Formula & Space group & Case & Theory & Result & lab value \\
\hline
Cu2CdSiSSe3 & Cm & +0.8% uniaxial strain along [100] & HSE & lowest optical phonon at the zone centre (negative if imaginary) 51.67 cm⁻¹ & - \\
Sr2SbH & P4/nmm & - & GGA-PBEsol & lowest optical phonon at the zone centre (negative if imaginary) 60.88 cm⁻¹ & - \\
SiC & P3m1 & +3% equibiaxial strain in (11-20), other strain components zero & BEEF-vdW & lowest optical phonon at the zone centre (negative if imaginary) 163.1 cm⁻¹ & - \\
Cu3AgCl4 & I-42m & +0.8% biaxial strain in the (001) plane & GGA-PBEsol & lowest optical phonon at the zone centre (negative if imaginary) 18.02 cm⁻¹ & - \\
LiTe2S & Cm & - & PET-MAD-S 1.6 (machine-learned potential) & lowest optical phonon at the zone centre (negative if imaginary) -79.27 cm⁻¹ & - \\
Ba2PtAu & Amm2 & - & r²SCAN & lowest optical phonon at the zone centre (negative if imaginary) 45.02 cm⁻¹ & - \\
titanium palladium germanide (TiPdGe) & P-62m & +2.4% equibiaxial strain in (0001) & GGA-PBEsol & lowest optical phonon at the zone centre (negative if imaginary) 77.91 cm⁻¹ & - \\
MgCd3SeTe3 & P3m1 & +1.5% strain applied along the [11-20] axis & DFT-LDA & lowest optical phonon at the zone centre (negative if imaginary) 21.21 cm⁻¹ & - \\
silver copper gold arsenide (Ag4CuAu3As4) & I-42m & - & HSE & lowest optical phonon at the zone centre (negative if imaginary) 26.91 cm⁻¹ & - \\
TiNbZn2 intermetallic & P4/mmm & +2% strain along [100], no Poisson relaxation & PET-MAD-S 1.6 (machine-learned potential) & lowest optical phonon at the zone centre (negative if imaginary) 152.3 cm⁻¹ & - \\
GaAl3N2Sb2 & Cmm2 & - & GGA-PBEsol & lowest optical phonon at the zone centre (negative if imaginary) -86.78 cm⁻¹ & - \\
Ti3Zn2Ga & P4/mmm & +1.5% biaxial strain in the (001) plane, other dimensions held & PET-OMat-S (machine-learned potential) & lowest optical phonon at the zone centre (negative if imaginary) 98.24 cm⁻¹ & - \\
calcium nitride (Ca3N2) & P-3m1 & +2.4% equibiaxial strain in (10-10) & GGA-PBEsol & lowest optical phonon at the zone centre (negative if imaginary) 105.6 cm⁻¹ & - \\
KInSe & Cmcm & - & DFT-LDA & lowest optical phonon at the zone centre (negative if imaginary) 48.22 cm⁻¹ & - \\
BaGa3In intermetallic & I4mm & - & PET-OMAD-S (machine-learned potential) & lowest optical phonon at the zone centre (negative if imaginary) 22.73 cm⁻¹ & - \\
Al2CO & I-42d & -2% strain applied along the [100] axis & r²SCAN & lowest optical phonon at the zone centre (negative if imaginary) 274.7 cm⁻¹; mean lattice thermal conductivity at 300 K 43.94 W/(m K); lattice thermal conductivity across the c axis at 300 K 41.88 W/(m K); lattice thermal conductivity along the c axis at 300 K 48.07 W/(m K); mean lattice thermal conductivity at 300 K with a single isotope of each element 44.01 W/(m K) & - \\
Ga4AlPAs4 & R3m & -2.25% equibiaxial strain in (0001), other strain components zero & r²SCAN & lowest optical phonon at the zone centre (negative if imaginary) 47.68 cm⁻¹ & - \\
YCuOS & P4/nmm & pressure: 5 GPa & r²SCAN & lowest optical phonon at the zone centre (negative if imaginary) 68.68 cm⁻¹ & - \\
SrCa2SSe2 & Immm & -3.6% equibiaxial strain in (001), other strain components zero & DFT-LDA & lowest optical phonon at the zone centre (negative if imaginary) 111.5 cm⁻¹ & - \\
cesium lanthanum thallium iodide (CsLaTl2I6) & R3 & - & GGA-PBEsol & lowest optical phonon at the zone centre (negative if imaginary) 20.31 cm⁻¹; mean electronic relative permittivity 4.219; long-wavelength refractive index (mean over directions) 2.054 & - \\
Y2ScPt6Pd3 intermetallic & C2/m & -0.75% equibiaxial strain in (010) & GGA-PBEsol & lowest optical phonon at the zone centre (negative if imaginary) 80.40 cm⁻¹ & - \\
Cd4S2SeTe & P3m1 & - & Stillinger-Weber (force field) & lowest optical phonon at the zone centre (negative if imaginary) 47.29 cm⁻¹ & - \\
TiN2O6F2 & P-3 & - & rVV10 & lowest optical phonon at the zone centre (negative if imaginary) 119.9 cm⁻¹ & - \\
NbVFe & Imma & -1.2% biaxial strain in the (010) plane & HSE & lowest optical phonon at the zone centre (negative if imaginary) 92.41 cm⁻¹ & - \\
Cu2InSbO6 & R3 & - & PET-OMat-S (machine-learned potential) & lowest optical phonon at the zone centre (negative if imaginary) 75.31 cm⁻¹ & - \\
Cd4HgSeTe4 & I-4 & - & r²SCAN & lowest optical phonon at the zone centre (negative if imaginary) 32.09 cm⁻¹ & - \\
CaIn2S3O & Cm & with the lattice vectors of CaBi2S3O & SevenNet-l3i5 (machine-learned potential) & lowest optical phonon at the zone centre (negative if imaginary) -69.75 cm⁻¹ & - \\
Ag2HgGeS3Se & Cm & - & DFT-LDA & lowest optical phonon at the zone centre (negative if imaginary) 21.27 cm⁻¹ & - \\
Na2CuPS4 & I-42m & - & HSE & lowest optical phonon at the zone centre (negative if imaginary) 67.30 cm⁻¹ & - \\
C2F6S & P21/m & pressure: 4 GPa & r2SCAN+D3(BJ) & lowest optical phonon at the zone centre (negative if imaginary) 20.25 cm⁻¹ & - \\
gallium aluminum nitride (GaAlN2) & R3m & -1% equibiaxial strain in (10-10) & r²SCAN & lowest optical phonon at the zone centre (negative if imaginary) 116.0 cm⁻¹; mean electronic relative permittivity 4.766; long-wavelength refractive index (mean over directions) 2.183 & Al0.5Ga0.5N (alloy, P63mc): electronic permittivity 4.4 (film, in the basal plane, infrared ellipsometry) \\
Pb3Ge2Se2Te3 & Imm2 & - & r²SCAN & lowest optical phonon at the zone centre (negative if imaginary) -112.8 cm⁻¹ & - \\